Calculated properties

We ran DFT (r2SCAN) on Ti2IrIn [P4/mmm] and found that its highest spin moment in any atom-centred sphere is 0.56 μ_B.
We ran DFT (r2SCAN) on NaLiPaS3 [P21/m] and found that its highest spin moment in any atom-centred sphere is 0.89 μ_B.
We ran r²SCAN+rVV10 on BaYbMnSe3 [Cmcm] and found that its highest spin moment in any atom-centred sphere is 4.06 μ_B.
When BaMoF5 [C2/c] is calculated with r²SCAN+U, the highest spin moment in any atom-centred sphere is 1.71 μ_B, the average spin splitting within 1 eV below the valence band maximum is 0.009 eV, the average spin splitting within 1 eV above the conduction band minimum is 0.008 eV and the energy difference E_non-AM − E_AM between the most stable non-altermagnetic and altermagnetic orders is 0.0 meV per magnetic atom.
When Ce2NBr3 [I41/a] is calculated with r²SCAN+U, the highest spin moment in any atom-centred sphere is 0.94 μ_B and the energy difference E_non-AM − E_AM between the most stable non-altermagnetic and altermagnetic orders is 0.0 meV per magnetic atom.
When RbMnUTe5 [Pmma] is calculated with r²SCAN+rVV10, the highest spin moment in any atom-centred sphere is 3.85 μ_B and the energy difference E_non-AM − E_AM between the most stable non-altermagnetic and altermagnetic orders is -31 meV per magnetic atom.
When Ba3ZrRuO7 [I4mm] is calculated with DFT (r2SCAN), the highest spin moment in any atom-centred sphere is 1.11 μ_B.
We ran r²SCAN+rVV10 on ReSe2Cl12 [Fdd2] and found that its highest spin moment in any atom-centred sphere is 1.75 μ_B, its average spin splitting within 1 eV below the valence band maximum is 0.027 eV, its average spin splitting within 1 eV above the conduction band minimum is 0.020 eV and its energy difference E_non-AM − E_AM between the most stable non-altermagnetic and altermagnetic orders is -0.2 meV per magnetic atom.
We ran DFT (r2SCAN) on La3MnAlS7 [P63] and found that its highest spin moment in any atom-centred sphere is 4.24 μ_B, its average spin splitting within 1 eV below the valence band maximum is 0.015 eV, its average spin splitting within 1 eV above the conduction band minimum is 0.006 eV and its energy difference E_non-AM − E_AM between the most stable non-altermagnetic and altermagnetic orders is 0.0 meV per magnetic atom.
When CrFeRh2 [Pmmm] is calculated with DFT (r2SCAN), the highest spin moment in any atom-centred sphere is 3.23 μ_B.
We ran r²SCAN+rVV10 on AgUBr6 [C2] and found that its highest spin moment in any atom-centred sphere is 1.22 μ_B.
When Pb2Mn3(HPO4)2(PO4)2 [P21/c] is calculated with r²SCAN+U, the highest spin moment in any atom-centred sphere is 4.28 μ_B, the average spin splitting within 1 eV below the valence band maximum is 0.006 eV, the average spin splitting within 1 eV above the conduction band minimum is 0.013 eV and the energy difference E_non-AM − E_AM between the most stable non-altermagnetic and altermagnetic orders is 0.0 meV per magnetic atom.
We ran r²SCAN+rVV10 on CsRhUS3 [Cmcm] and found that its highest spin moment in any atom-centred sphere is 1.42 μ_B and its energy difference E_non-AM − E_AM between the most stable non-altermagnetic and altermagnetic orders is -0.3 meV per magnetic atom.
We ran DFT (r2SCAN) on CrCoNi [Imm2] and found that its highest spin moment in any atom-centred sphere is 2.34 μ_B.
When Cs2RbCo2F7 [Imm2] is calculated with r²SCAN+U, the highest spin moment in any atom-centred sphere is 2.63 μ_B and the energy difference E_non-AM − E_AM between the most stable non-altermagnetic and altermagnetic orders is -26 meV per magnetic atom.
When Mn22NiC6 [Fm-3m] is calculated with DFT (r2SCAN), the highest spin moment in any atom-centred sphere is 3.49 μ_B.
When V6FeNi [Pm-3] is calculated with DFT (r2SCAN), the highest spin moment in any atom-centred sphere is 1.48 μ_B.
When Sr2Ca6La [P-6m2] is calculated with DFT (r2SCAN), the highest spin moment in any atom-centred sphere is 0.19 μ_B.
We ran DFT (r2SCAN) on PdPaS3 [P21/c] and found that its highest spin moment in any atom-centred sphere is 0.27 μ_B and its energy difference E_non-AM − E_AM between the most stable non-altermagnetic and altermagnetic orders is -20 meV per magnetic atom.
We ran r²SCAN+U on Tl2CuZnF6 [I4/mmm] and found that its highest spin moment in any atom-centred sphere is 0.80 μ_B.
When Fe8Al4C [Pmm2] is calculated with DFT (r2SCAN), the highest spin moment in any atom-centred sphere is 2.78 μ_B.
When MgFeB4 [Cmmm] is calculated with DFT (r2SCAN), the highest spin moment in any atom-centred sphere is 1.05 μ_B.
We ran DFT (r2SCAN) on Ag2FeGeSe4 [Pmn21] and found that its highest spin moment in any atom-centred sphere is 3.30 μ_B and its energy difference E_non-AM − E_AM between the most stable non-altermagnetic and altermagnetic orders is -7.7 meV per magnetic atom.
We ran DFT (r2SCAN) on CuCrS2 [R3m] and found that its highest spin moment in any atom-centred sphere is 2.75 μ_B. Experimentally, CuCrS2 (R3m) has an ordered moment of 2.37 μB (for Cr, by neutron diffraction).